Simulation summary

- CoTiHfSi2 in I-4m2: DFT (LDA) lowest zone-centre optic mode frequency (negative when imaginary) -64.37 cm-1
- Cd2Pb3Se5 in R-3m: DFT-r2SCAN lattice parameter a 4.222 Å, unit-cell edge length c 51.94 Å, ρ_calc 7.711 g/cm³, average nearest-neighbor distance ⟨dNN⟩ 2.970 Å
- TiHfS2Se2 in P2/m, on the lattice of HfZrS2Se2: HSEsol calculated minimum direct band gap 1.022 eV
- Cu6S5Se in C222: DFT-PBEsol ΔEf -0.2 eV atom⁻¹
- WSSe in Cm: DFT (LDA) calculated band gap Eg 1.0 eV [measured: WSSe (P3m1): optical gap = 1.89 eV (film, 1 layer, 4 K, reflectance contrast and photoluminescence)]
- UNa2O4 in Pbam, +1.5% shear strain between [010] and [100]: DFT-PBEsol mh* (harmonic average over directions) 3.440 m0, strain energy 0.272 meV/atom, shear stress component 0.413 GPa
- C14H8N2Se3 in Pca21, at 8 GPa: HSE06+D3 mean atomic volume 9 A^3/atom [measured: C14H8N2Se3 (Pca21) at ambient pressure: volume = 12.67 Å³/atom (296 K, diffraction)]
- YTeF in P63/mmc, +1.2% uniaxial strain along [11-20]: DFT-HSE06 lattice parameter a 4.151 Å, unit-cell edge length c 19.60 Å, ρ_calc 5.301 g/cm³, average nearest-neighbor distance ⟨dNN⟩ 2.694 Å, minimum first-shell distance around Y 2.373 Å, longest Y bond length in the first coordination shell 3.019 Å
- GeBiGaTe4, isolated sheet: DFT-r2SCAN (remark: doubtful) VBM depth below vacuum 4.8 eV
- RuLa2LiO6 in C2/m: DFT-HSE06 maximum local spin moment 2.126 μB [measured: RuLa2LiO6 (P21/c): ordered moment = 2.2 μB (powder, for Ru, neutron diffraction)]
- Ga2AlP2As in Pmm2: DFT-r2SCAN lattice parameter a 3.909 Å, b 3.910 Å, unit-cell edge length c 16.58 Å, ρ_calc 3.976 g/cm³, average nearest-neighbor distance ⟨dNN⟩ 2.384 Å
- Nb2Co4AlGa in I-4m2: DFT-r2SCAN near-Fermi-level density of states (DOS, window half-width ≈ 0.4 eV) 0.675 states/eV per atom
- GaZr3N in Cmcm, +1% uniaxial strain along [001]: DFT-r2SCAN near-Fermi-level density of states (DOS, window half-width ≈ 0.2 eV) 0.524 states/eV per atom, strain energy 1.233 meV/atom, σ_uniaxial (tensile > 0) 2.315 GPa
- AuCr4GeC2 in P-6m2: DFT-HSE06 near-Fermi-level density of states (DOS, window half-width ≈ 0.2 eV) 0.482 states/eV per atom, Hill shear modulus 89.23 GPa, E_VRH 236.2 GPa, elastic tensor component C11 384.3 GPa, elastic tensor component C12 149.6 GPa, elastic tensor component C13 150.5 GPa
- AlZnAgPd in P42/mmc: DFT-PBEsol mean atomic volume 15 A^3/atom
- SbAlAs2 in P3m1: MACE-MPA-0 (machine-learned potential) (remark: doubtful: the cell is unstable against strain in DFT) elastic tensor component C44 7.66 GPa, ν (Hill average) 0.312, polycrystalline longitudinal elastic wave velocity vl 3.654 km s⁻¹, transverse elastic wave velocity in the polycrystal 1.910 km s⁻¹, Debye temperature ΘD from the average sound velocity 200.9 K
- HgMgSe2 in C2/m: DFT (LDA) mean atomic volume 22 A^3/atom
- Al4GaP2As3 in R3m: DFT-r2SCAN lattice parameter a 3.953 Å, unit-cell edge length c 48.44 Å, ρ_calc 3.529 g/cm³, average nearest-neighbor distance ⟨dNN⟩ 2.406 Å
- Ga4ZnMnO8 in F-43m: mBJ maximum local spin moment 4.487 μB
- AlIr2Ta2 in P4/mbm: DFT-PBEsol ΔEf -0.4 eV atom⁻¹
- PtHfS4 in I41md: rSCAN near-Fermi-level density of states (DOS, window half-width ≈ 0.4 eV) 0.339 states/eV per atom
- Ni3NbSi2 in C2/m: DFT-PBEsol mean atomic volume 12 A^3/atom
- CuZn7O8 in P4/mmm: HISS mean atomic volume 10 A^3/atom
- GaBNSb in Cmm2, on the lattice of GaBNAs: r2SCAN+D3(BJ) near-Fermi-level density of states (DOS, window half-width ≈ 0.2 eV) 0.055 states/eV per atom
- C5H11NO2 in P21/c, at 6 GPa: optB88-vdW (remark: doubtful) mh* (harmonic average over directions) 3.300 m0
- Bi2PbS4 in R-3m, -3% biaxial strain in the (0001) plane: vdW-DF-C09 calculated minimum direct band gap 0.644 eV
- Au2PBi in I-42d: DFT-r2SCAN ρ_calc 11.02 g/cm³, average nearest-neighbor distance ⟨dNN⟩ 2.496 Å, lattice parameter a 5.064 Å, unit-cell edge length c 14.90 Å, ⟨dNN⟩ (Au site, 4-fold coordination) 2.628 Å
- Sn2AuCo3 in P-3m1, spins ferromagnetic: DFT-r2SCAN total magnetic moment per atom 0.5 μB/atom
- HfSeHBr in R3m: DFT (LDA) ΔEf -1.3 eV atom⁻¹
- BeO in P42/mnm, +1% biaxial strain in the (001) plane, other dimensions held: PET-OMAD-S+D3(BJ) (machine-learned potential) (remark: without LO-TO splitting) highest phonon wavenumber at q = 0 (without LO–TO splitting) 966 cm-1 [measured: unstrained BeO (bromellite, P63mc): highest zone-centre phonon = 1097 cm⁻¹ (Raman)]
- Y4NO3 in Pm-3m: SevenNet-l3i5 (machine-learned potential) mean atomic volume 14 A^3/atom
- WO3 in P4/nmm, +0.75% shear strain between [001] and [100]: AM05 strain energy 0.149 meV/atom, shear stress component 0.450 GPa